1. thallium selenide Tl2Se in P-3m1, #164: LDA (remark: doubtful: it relaxed to a cell whose proportions differ from the given one's by over 8%) isotropic shear modulus μ (Hill approximation) 11.90 GPa, VRH-averaged elastic modulus E 31.28 GPa, single-crystal elastic constant C11 51.23 GPa, single-crystal elastic constant C12 13.66 GPa, single-crystal elastic constant C13 25.68 GPa, single-crystal elastic constant C33 27.61 GPa
2. Sc3Zn in Pm-3m: optPBE-vdW bulk modulus B0 60 GPa
3. gallium aluminum nitride Ga4Al3N7 in R3m, #160: r2SCAN+rVV10 average electron effective mass 0.36 m_e
4. Au4Ag5 intermetallic in I4/mmm, #139: EAM (force field) single-crystal elastic constant C44 49.99 GPa, Hill-averaged Poisson ratio 0.377, polycrystalline P-wave velocity 3.374 km s⁻¹, shear sound speed (polycrystalline) 1.500 km s⁻¹, elastic-constant Debye temperature TD 196.5 K
5. ordered Mg0.5Cd0.5Se in P4/mmm, #123: HISS cell volume per atom 21.7 Å3/atom
6. Hg2Cd2SSe3 in P3m1, #156: r2SCAN single-crystal elastic constant C33 83.39 GPa, single-crystal elastic constant C44 12.02 GPa, Hill-averaged Poisson ratio 0.376, polycrystalline P-wave velocity 3.309 km s⁻¹, shear sound speed (polycrystalline) 1.476 km s⁻¹, elastic-constant Debye temperature TD 162.6 K
7. TiCl2 in Fmm2, -0.5% biaxial strain in the (010) plane: r2SCAN+D3(BJ) computed E_gap 0.88 eV
8. V3Te2Se2 in C2/m, #12, in the ferromagnetic phase: HSE06 net spin moment 0.29 μ_B/atom
9. scandium silver germanide ScAgGe2 in P4/nmm, #129: HSE03 (remark: without LO-TO splitting) ω_max(Γ) 232 cm⁻¹
10. σ-AlTa2, biaxially strained by +3.6% in the (110) plane: N12 mean density of states in a window of roughly ±0.4 eV centred on EF 0.680 states/eV per atom
11. MgIrLi2 intermetallic in P4/mmm, #123: HSE03 computed E_gap 0.00 eV
12. In4PSb3 in R3m: PET-OMat-S (machine-learned potential) lowest zone-center optical phonon frequency (negative if imaginary) 22.91 cm⁻¹
13. indium gold oxide In3AuO6 in P-1, #2, 2 GPa: GLLB-SC harmonic average of the effective mass of holes over crystal directions 1.335 m_e
14. Co2NiIrAl4 in Pmm2: r2SCAN (remark: doubtful) bulk modulus B0 191 GPa
15. K2GeCl6 in I4/m, #87: PBEsol computed direct band gap 1.950 eV
16. MgCa2Si2S7 in P-421m, #113: HSE06 strong optical absorption onset E_onset at 10 μm⁻¹ 5.054 eV, optical reflectance for 589 nm light 13.59 %, refractive index at 589 nm 2.168, extinction coefficient at 589 nm 0.000, refractive index at 193 nm 3.075, extinction coefficient at 193 nm 1.370
17. Ba3P2O2S6 in P-3m1: r2SCAN E_f -1.90 eV/atom
18. TaNi3AlGa in Pmma: PBEsol cell volume per atom 12.4 Å3/atom
19. ZrNb2N in P4/nmm: PBEsol bulk modulus B0 205 GPa
20. lithium niobium telluride LiNbTe2 in P63/mmc, #194: PBEsol single-crystal elastic constant C13 35.81 GPa, single-crystal elastic constant C33 78.50 GPa, single-crystal elastic constant C44 37.22 GPa, Hill-averaged Poisson ratio 0.233, polycrystalline P-wave velocity 3.965 km s⁻¹, shear sound speed (polycrystalline) 2.339 km s⁻¹
21. SnH2F2 in C2/c, #15, 1 GPa: rev-vdW-DF2 average electron effective mass 0.90 m_e
22. calcium manganese selenide Ca2MnSe3 in Cmcm, #63, NM calculation: PBEsol cell volume per atom 22.5 Å3/atom
23. francium copper chloride Fr2CuCl5 in P4/mmm, #123, biaxially strained by -0.75% in the (001) plane: HSE06 computed E_gap 0.00 eV
24. Ga2SnGeP4 in Fmm2, #42: LDA mean density of states in a window of roughly ±0.2 eV centred on EF 0.261 states/eV per atom
25. zircon-type VScO4 in I41/amd, #141, -2.4% [001] uniaxial strain: vdW-DF3-opt2 computed direct band gap 2.648 eV [measured: unstrained VScO4 (I41/amd): optical gap = 3.49 eV (77 K, lowest band of the luminescence excitation spectrum)]
26. potassium mercury chloride KHgCl3 in Pm-3m, #221: SevenNet-l3i5 (machine-learned potential) isotropic shear modulus μ (Hill approximation) 9.28 GPa, VRH-averaged elastic modulus E 25.01 GPa, single-crystal elastic constant C11 44.78 GPa, single-crystal elastic constant C12 18.80 GPa, single-crystal elastic constant C44 7.38 GPa, Hill-averaged Poisson ratio 0.348
27. body-centered cubic Au: r2SCAN (remark: doubtful) average nearest-neighbor distance 2.838 Å, Au-site bond length averaged over the 8 nearest neighbours 2.838 Å
28. SiGe in P4122: LDA (VWN) computed E_gap 0.34 eV [measured: Si0.5Ge0.5 (alloy, amorphous): optical gap = 1.45 eV (film, hydrogenated a-Si,Ge:H, about 50 at.% Ge, glow discharge, Tauc plot)]
29. Mn3Co3Pt2Ni2 intermetallic in P4mm, #99: MACE-MPA-0 (machine-learned potential) cell volume per atom 12.5 Å3/atom
30. Cd2Mg3S3Se2 in Imm2, -0.8% biaxial strain in the (010) plane: BEEF-vdW average electron effective mass 0.20 m_e
31. C12H8AgN5Se3 in C2, #5: r2SCAN+D3(BJ) E_f 0.15 eV/atom
32. Ba3CaSe4 in P4/mmm: PBEsol harmonic average of the effective mass of holes over crystal directions 0.451 m_e, isotropic shear modulus μ (Hill approximation) 24.02 GPa, VRH-averaged elastic modulus E 60.51 GPa, single-crystal elastic constant C11 71.77 GPa, single-crystal elastic constant C12 39.23 GPa